Calculated properties

formula, symmetry, system, lab value, functional, remark, result
rock-salt CaO, Fm-3m, -, "smallest direct gap = 6.88 eV (NaCl type, single crystal, 2 K, direct gap at X point)", GW (G0W0@PBE), -, calculated lowest direct band-gap energy E_dir 6.210 eV
SrCo3O4, "Pm-3m, No. 221", -, -, r2SCAN+rVV10, -, formation energy per atom -1.14 eV per atom
silicon disulfide, "P2_1/c, No. 14", -, -, PBE+D3(BJ), -, lowest optical-branch frequency at the BZ center (negative for an imaginary mode) 80.36 1/cm; average electronic part of the relative permittivity 4.798
ordered Ga0.5Al0.5As, "Cm, No. 8", R3m order, -, GGA-PBE, -, energy relative to the ordered P1 structure -0.642 meV atom⁻¹
SrCaSnZrO6, F-43m, -, -, PET-MAD-S 1.6 (machine-learned potential), -, mean atomic volume 13.6 A^3/atom
cesium magnesium tribromide, "P6_3/mmc, No. 194", on the lattice of CsCdBr3, -, HSE06@PBE, -, calculated lowest direct band-gap energy E_dir 5.269 eV
CaNd2FeO6, "R-3, No. 148", -, -, GGA-PBEsol, -, mean atomic volume 12.4 A^3/atom
Ta3TiC4, "Cmmm, No. 65", -, -, r²SCAN, -, D(E) averaged from about 0.2 eV below to about 0.2 eV above E_F 0.304 states/eV per atom
SnZnPCl, -, freestanding sheet, -, GGA-PBE, -, calculated bandgap 0.49 eV
CoRh2Ni3Al6, Pmm2, -, -, GGA-PBEsol, -, formation energy per atom -0.78 eV per atom
CaBGeP, "P4/nmm, No. 129", -, -, GGA-PBEsol, -, mean atomic volume 17.7 A^3/atom
KBiZr2O6, "C2/m, No. 12", -, -, PBEsol+U, -, calculated lowest direct band-gap energy E_dir 3.064 eV
ordered Ge0.9Si0.1, "I-4m2, No. 119", -, -, Tersoff (force field), without LO-TO splitting, highest-frequency Γ mode without LO–TO splitting 432 1/cm
ordered Hf0.25Ti0.75O2, "C2/m, No. 12", +3% uniaxial strain along [010], -, GGA-PBE, doubtful, m_e* 0.92 m_0
Mo, Im-3m, -, volume = 15.58 Å³/atom (diffraction), PET-MAD-S 1.6 (machine-learned potential), -, mean atomic volume 15.8 A^3/atom
ordered PbS0.2Te0.8, "I4/mmm, No. 139", "+3% uniaxial strain along [100], other dimensions held", -, GGA-PBE, -, ⟨d_NN⟩ 3.151 angstrom; shortest S–X distance (X in the first shell) 2.974 angstrom; longest S bond length in the first coordination shell 3.287 angstrom